Calculated properties

Crystal & Space group & Case & Theory & Remark & Result & experiment \\
\hline
AlP3 (11-20) surface & #166 & 10.6 Å film & LDA & doubtful: the gap is so narrow that the bands may be crossed or inverted & computed minimum direct band gap 0.116 eV & - \\
germanium telluride (GeTe) & #156 & 2D form, 1 layer & optB86b-vdW & - & computed minimum direct band gap 2.041 eV & - \\
B2CS (110) surface & #122 & 8.8 Å film & GW (G0W0 from PBEsol) & - & computed minimum direct band gap 2.463 eV & - \\
Ga2Al2NP3 & Cm & (010) surface, 3.7 Å film & PBEsol & - & computed minimum direct band gap 2.434 eV & - \\
MgCu2SnSe4 & Pmn21 & (110) surface, 10.6 Å film & HSE06 & - & computed minimum direct band gap 1.642 eV & - \\
cesium borohydride (CsBH4) & #216 & (001) slab, 3.6 Å film & r2SCAN+D3(BJ) & - & computed minimum direct band gap 5.996 eV & - \\
Be2Zn3SSe4 & I-4m2 & - & HSE06 & - & computed minimum direct band gap 2.994 eV & - \\
YSc2N3 & Cmcm & (100) surface, 17.1 Å film & TASK & - & computed minimum direct band gap 1.625 eV & - \\
SnAlBaH (11-20) surface & #156 & 6.9 Å film & vdW-DF-cx & doubtful: the gap is so narrow that the bands may be crossed or inverted & computed minimum direct band gap 0.489 eV & - \\
LaAl3O6 & C2/c & (001) surface, 10.9 Å film & HISS & - & computed minimum direct band gap 5.932 eV & - \\
In4NP3 & - & (11-20) film, about 10 Å thick, with Sb for the outermost P & HISS & - & computed minimum direct band gap 1.481 eV & - \\
ScCuOS & P4/nmm & - & r2SCAN & - & computed minimum direct band gap 1.883 eV & - \\
Bi2CaO4 (001) surface & #12 & 6.1 Å film & GW (G0W0 from r2SCAN) & - & computed minimum direct band gap 4.580 eV & - \\
SnMgO2 & #25 & 2D form, 1 layer & HISS & - & computed minimum direct band gap 3.594 eV & - \\
HgPb2O2Cl2 (010) surface & #12 & 3.9 Å film & sX-LDA & - & computed minimum direct band gap 3.795 eV & - \\
ordered MgBr0.5I1.5 & #6 & 2D form, 3 layers & HSEsol & - & computed minimum direct band gap 4.507 eV & - \\
MgCs2Cl4 (100) surface & #139 & 12.6 Å film & HSE06 & - & computed minimum direct band gap 5.610 eV & - \\
Sc2GeTe (11-20) surface & #160 & 5.9 Å film & HSE06 & doubtful & computed minimum direct band gap 0.486 eV & - \\
WCs2O2F4 (010) surface & #12 & 6.1 Å film & HISS & - & computed minimum direct band gap 5.306 eV & - \\
BiBa2I (11-20) surface & #166 & 12.6 Å film & PBEsol & - & computed minimum direct band gap 0.619 eV & - \\
PtSrTeO6 (11-20) surface & #149 & 10.5 Å film & HSE06 & - & computed minimum direct band gap 2.288 eV & - \\
SrPtH4 & Immm & (001) surface, 3.5 Å film & HSE06 & - & computed minimum direct band gap 2.661 eV & - \\
Al2CaTe4 (100) surface & #97 & 4.0 Å film & sX-LDA & - & computed minimum direct band gap 2.443 eV & - \\
SnGe5 & Cmc21 & (110) surface, 12.3 Å film, hydrogen-capped & HSE06 & - & computed minimum direct band gap 1.504 eV & - \\
HfSSe & #12 & 2D form, 1 layer & HSE06+D3(BJ) & - & computed minimum direct band gap 1.556 eV; orientationally averaged effective hole mass (harmonic average) 0.206 mₑ & - \\
GaAcF6 (11-20) surface & #166 & 10.7 Å film & HSE06 & - & computed minimum direct band gap 8.375 eV & - \\
Lu2Te3 & Fddd & (001) surface, 12.6 Å film & WC & - & computed minimum direct band gap 1.083 eV & - \\
beta-beryllium nitride (10-10) surface & - & 7.4 Å film & HSE06 & - & computed minimum direct band gap 4.018 eV & Be3N2 (Ia-3): band gap 3.8 eV (film, ellipsometry) \\
Pb4CdSTe4 & R-3m & (11-20) surface, 6.6 Å film & r2SCAN & - & computed minimum direct band gap 0.480 eV & - \\
ordered Cd0.25Zn0.75S (010) surface & #8 & 5.8 Å film & HSE06 & - & computed minimum direct band gap 3.516 eV & Cd0.25Zn0.75S (alloy, P63mc): band gap 3.2 eV (film, optical absorption) \\
ordered Cd0.6Hg0.4S0.4Te0.6 (010) surface & #8 & 4.4 Å film & HSE06 & - & computed minimum direct band gap 2.495 eV & - \\
CsAuTe & Pmma & - & HSE03+SOC & - & computed minimum direct band gap 1.605 eV & - \\